Calculated properties

When AuCuZn2 (space group Pmmn) is calculated with DFT-PBEsol, the volume is 13.9 A^3/atom. Experiment gives AuCuZn2 (Fm-3m) a volume of 14.26 Å³/atom (diffraction).
We ran DFT-r2SCAN on Ta2NbRe4 (space group C2/m) and found that its B0 is 300 GPa.
We ran r²SCAN+D3(BJ) on C6Br3F3 (space group C2/c) and found that its density is 3.029 g/cm^3, its nearest-neighbor distance averaged over all atoms is 1.487 Å, its unit-cell parameter b is 12.92 Å, its lattice angle β of the conventional cell is 118.4 ° and its first-shell ⟨d⟩ at the Br site is 1.873 Å.
When GaScO3 (space group R3m) is calculated with DFT-HSE06, the theoretical band-gap energy is 3.70 eV.
When 1T-PtSe2 (space group P-3m1) (+2.25% shear strain between [1-100] and [11-20]) is calculated with r²SCAN+D3(BJ), the nearest-neighbor distance averaged over all atoms is 2.505 Å, the minimum first-shell distance around Se is 2.505 Å and the maximum first-shell bond length around selenium is 2.523 Å.
We ran DFT-r2SCAN on Mg4VO5 (space group I4/m) (spins up-up-down) and found that its largest on-site spin moment is 2.502 Bohr magnetons and its E − E(FM start) is -36.01 meV per V atom.
We ran HSE06+D3(BJ) on C4F6 (space group R-3m) (remark: doubtful) and found that its electron effective mass m* is 4.27 m0.
We ran PET-OMAD-S (machine-learned potential) on Ta4Ti3W (space group P4/mmm) and found that its stiffness matrix element C44 is 28.96 GPa, its Poisson's ratio (Hill) is 0.432, its speed of sound (longitudinal, polycrystalline) is 3.661 km/s, its S-wave velocity of the polycrystalline material is 1.268 km/s and its θD from the mean sound velocity is 167.5 K.
We ran HSE12s on WSI4 (space group P-1) and found that its strong-absorption onset (α = 10 μm⁻¹) is 1.346 eV, its optical reflectivity at a wavelength of 589 nm is 28.25 %, its refractive index at 589 nm is 2.793, its extinction coefficient k at 589 nm is 1.087, its refractive index at 193 nm is 1.722 and its extinction coefficient k at 193 nm is 1.275.
When NiAs-type PdTe (+2.25% shear strain between [1-100] and [0001]) is calculated with optB88-vdW (remark: without LO-TO splitting), the highest Γ-point phonon frequency is 156 cm^-1.
When NiRh7Pd2 (space group C2) (+1.6% biaxial strain in the (001) plane, other dimensions held) is calculated with DFT-r2SCAN, the theoretical band-gap energy is 0.00 eV.
When AgAlS2 (space group Pna21) (+3% uniaxial strain along [001]) is calculated with PET-OMAD-S+D3(BJ) (machine-learned potential), the strain energy is 4.456 meV atom⁻¹ and the uniaxial tensile stress (negative in compression) is 2.568 GPa.
We ran DFT-r2SCAN on CsCl-type PbTe (at 4.5 GPa) and found that its volume is 29.0 A^3/atom. In experiments on PbTe (Fm-3m) at ambient pressure, the volume is 33.73 Å³/atom (diffraction).
When InScSe2 (space group P4/mmm) is calculated with optPBE-vdW (remark: without LO-TO splitting), the highest Γ-point phonon frequency is 149 cm^-1.
We ran DFT-PBEsol on Hg4PbSe2Te3 (space group R3m) and found that its volume is 34.3 A^3/atom.
When stannite Cu2CdSnS4 (space group I-42m) (-1% uniaxial strain along [100]) is calculated with MACE-MPA-0+D3(BJ) (machine-learned potential), the strain energy is 0.200 meV atom⁻¹ and the uniaxial tensile stress (negative in compression) is -0.302 GPa.
When LaGa2 (space group P6/mmm) is calculated with AM05, the near-Fermi-level density of states (DOS, window half-width ≈ 0.2 eV) is 0.562 states/eV per atom and the average band velocity magnitude at EF is 4.516 10⁵ m/s.
We ran DFT-HSE06 on TaVB4 (space group Pmma) and found that its volume is 8.4 A^3/atom.
We ran HSE06+D3(BJ) on HfZrNb2N4 (space group P3m1) and found that its near-Fermi-level density of states (DOS, window half-width ≈ 0.2 eV) is 0.223 states/eV per atom.
We ran DFT (LDA) on PuAsTe (space group P4/nmm) and found that its near-Fermi-level density of states (DOS, window half-width ≈ 0.2 eV) is 2.372 states/eV per atom, its spin polarisation in the vicinity of the Fermi level is 90.77 % and its largest on-site spin moment is 4.611 Bohr magnetons.
We ran DFT-r2SCAN on Cu2HgGeSe2Te2 (space group Amm2) (+1.2% uniaxial strain along [100]) and found that its strain energy is 0.617 meV atom⁻¹ and its uniaxial tensile stress (negative in compression) is 0.707 GPa.
When NbCo4Ti5 (space group P4/mmm) is calculated with DFT-r2SCAN, the near-Fermi-level density of states (DOS, window half-width ≈ 0.2 eV) is 0.677 states/eV per atom, the spin polarisation in the vicinity of the Fermi level is 33.46 % and the largest on-site spin moment is 1.370 Bohr magnetons.
We ran LC-ωPBE on Cu2MnHfS4 (space group I-42m) and found that its magnetic moment per atom is 0.00 Bohr magnetons per atom.
When CoOF (space group P41212) (spins parallel) is calculated with mTASK, the magnetic moment per atom is 1.33 Bohr magnetons per atom.
We ran EAM (force field) on TiCu3Al (space group Cmcm) and found that its volume is 14.1 A^3/atom.
We ran GFN1-xTB (tight binding) on willemite-II Si3N4 (space group I-43d) (+1% biaxial strain in the (001) plane) (remark: doubtful) and found that its hole eff. mass (directional harmonic avg.) is 2.394 m0.
When Na2UO3 (space group C2/m) is calculated with DFT-r2SCAN, the largest on-site spin moment is 1.646 Bohr magnetons.
We ran PBEsol+DMFT on Zr2TiSe3Te3 (space group P3m1) and found that its largest screened d-shell local moment in the paramagnetic phase is 0.095 Bohr magnetons, its largest equal-time local magnetic moment of any d shell is 1.520 Bohr magnetons and its quasiparticle mass enhancement is 1.074.
We ran DFT-r2SCAN on RbAgHgSe2 (space group I-4m2) (on the lattice of RbAgHgTe2) and found that its theoretical minimum vertical band gap is 0.319 eV.
When cubic ZnO2 (+2% uniaxial strain along [110]) is calculated with PET-OMat-S+D3(BJ) (machine-learned potential), the strain energy is 1.792 meV atom⁻¹ and the uniaxial tensile stress (negative in compression) is 2.944 GPa.
We ran HSE06+D3(BJ) on C3H5F5NNb (space group Pna21) and found that its formation enthalpy is -1.32 eV/atom.
When 3R-AgInO2 (-3% biaxial strain in the (11-20) plane, other dimensions held) is calculated with DFT-HSE06, the electron effective mass m* is 0.37 m0.